DFT results

yttrium disilicide (YSi2) (R-3m) by r2SCAN => volume 20.1 A^3/atom; vs experiment: YSi2 (P6/mmm): volume 17.71 Å³/atom (diffraction)
RhB (P63/mmc) by r2SCAN => volume 10.1 A^3/atom
FeScAlCrTe6 (Cm) by r²SCAN+rVV10 => volume 29.2 A^3/atom
LaTiAs2 (P2/m) by r²SCAN+rVV10 => volume 22.9 A^3/atom